Simulation summary

A sheet of BAs [P63/mmc] (4 layers) was studied in r²SCAN, where its valence band maximum below the vacuum level equals 5.2 eV. Within DFT-LDA, a 2D sheet of m-GaTe (1 layer) is found to have a valence band maximum below the vacuum level of 5.0 eV. Measurements on GaTe (C2/m) find an ionisation energy of 4.95 eV. Within GGA-PBEsol, the (010) alpha-HGaO2 surface (4.5 Å film) is found to have a valence band maximum below the vacuum level of 8.4 eV. The (111) surface of Cs2TeI6 [Fm-3m] (13.4 Å film) was studied in SCAN, where its valence band maximum below the vacuum level equals 6.0 eV. Within GGA-PBEsol, the (101) β-BaZn2As2 surface (11.7 Å film) is found to have a valence band maximum below the vacuum level of 4.5 eV. Within HSE06@PBE, a 2D sheet of ordered GeS0.5Se0.5 [Pmc21, no. 26] (2 layers) (remark: doubtful) is found to have a valence band maximum below the vacuum level of 4.9 eV. In the lab, GeS0.5Se0.5 (alloy, Pnma) shows an ionisation energy of 5.6 eV (XPS). Within r2SCAN+rVV10, the (11-20) ordered Mg0.5Cd0.5Te surface [R3m, no. 160] (13.9 Å film) is found to have a valence band maximum below the vacuum level of 5.9 eV. the (11-20) GaAlNP surface [R3m, no. 160] (5.3 Å film) was studied in GGA-PBE, where its valence band maximum below the vacuum level equals 5.3 eV. Within GGA-PBE, the (11-20) ordered Mg0.25Cd0.25Zn0.5S surface [P3m1, no. 156] (4.0 Å film) is found to have a valence band maximum below the vacuum level of 6.3 eV. A 2D sheet of Bi2ScSbSe2Te4 was studied in GGA-PBE (remark: doubtful), where its valence band maximum below the vacuum level equals 5.4 eV. the (11-20) ordered InP0.5Sb0.5 surface [R3m, no. 160] (8.8 Å film) was studied in GGA-PBE, where its valence band maximum below the vacuum level equals 4.7 eV. Within HSE06@PBE, the (110) zircon-type BNbO4 surface (8.7 Å film) is found to have a valence band maximum below the vacuum level of 9.1 eV. The (001) surface of rock-salt PbSe [Fm-3m] (18.3 Å film) was studied in HSE06@PBE, where its valence band maximum below the vacuum level equals 4.6 eV. The (100) surface of Ga5NP3As [Imm2] (5.6 Å film) was studied in r²SCAN, where its valence band maximum below the vacuum level equals 5.0 eV. Within GGA-PBE, the (100) AlVO4 surface [I-4m2, no. 119] (3.7 Å film) is found to have a valence band maximum below the vacuum level of 7.8 eV. The (100) surface of CsPbBr3 [I4/mcm] (15.9 Å film) was studied in DFT-LDA, where its valence band maximum below the vacuum level equals 5.9 eV. In experiments on CsPbBr3 (Pnma), the ionisation energy is 5.8 eV (film). Within PBE+D3(BJ), a sheet of BiSbSeTe2 [C2/m] (1 layer) is found to have a valence band maximum below the vacuum level of 5.1 eV. A sheet of GeBiSbTe4 [P21/m] (1 layer) was studied in rev-vdW-DF2, where its valence band maximum below the vacuum level equals 5.2 eV. Within PBEsol+D3(BJ), a 2D sheet of Janus SnSSe [P3m1, no. 156] (1 layer) (remark: doubtful) is found to have a valence band maximum below the vacuum level of 5.9 eV. the (010) ordered NbAs0.5P0.5 surface [Imm2, no. 44] (3.4 Å film) was studied in GGA-PBEsol, where its valence band maximum below the vacuum level equals 4.9 eV. A film, in (11-20) orientation, of ordered Cd0.5Hg0.5S (about 8 Å thick ({110} on the underlying cubic axes), with Te for the outermost S) was studied in GGA-PBE, where its valence band maximum below the vacuum level equals 4.8 eV. A sheet of NiPtO4 [P2/m] (1 layer) was studied in rev-vdW-DF2, where its valence band maximum below the vacuum level equals 7.6 eV. A 2D sheet of ordered GaTe0.25Se0.75 [P2/m, no. 10] (1 layer) was studied in PBE+rVV10L (remark: doubtful), where its valence band maximum below the vacuum level equals 5.4 eV. A 2D sheet of ordered WS1.5Se0.5 [Cm, no. 8] (1 layer) was studied in HSE (remark: doubtful), where its valence band maximum below the vacuum level equals 5.7 eV. Within GGA-PBEsol, a 2D sheet of 2H-MoTe2 [P63/mmc, no. 194] (3 layers) is found to have a valence band maximum below the vacuum level of 4.8 eV. In experiments on MoTe2 (P63/mmc), the ionisation energy is 4.9 eV ((0001) face, photoemission). the (100) ordered In0.4Ga0.6Sb surface [Imm2, no. 44] (8.9 Å film) was studied in GGA-PBEsol, where its valence band maximum below the vacuum level equals 4.6 eV. the (11-20) HfSiC2 surface [R3m, no. 160] (6.6 Å film) was studied in GGA-PBEsol, where its valence band maximum below the vacuum level equals 3.8 eV. Within DFT-LDA, the (100) surface of GeSc2SeTe3 [Imm2] (8.7 Å film) is found to have a valence band maximum below the vacuum level of 5.0 eV. A (100) film of SnGeO4 (about 10 Å thick ({110} on the underlying tetragonal axes)) was studied in revTPSS, where its valence band maximum below the vacuum level equals 7.8 eV. the (100) Cs2SnBrCl5 surface [I4mm, no. 107] (7.4 Å film) was studied in r²SCAN, where its valence band maximum below the vacuum level equals 7.4 eV. Within GGA-PBEsol, a sheet of BiSb3Se4Te2 is found to have a valence band maximum below the vacuum level of 5.5 eV. the (0001) Rh2O3 surface [R-3c, no. 167] (4.6 Å film) was studied in optB88-vdW, where its valence band maximum below the vacuum level equals 5.1 eV.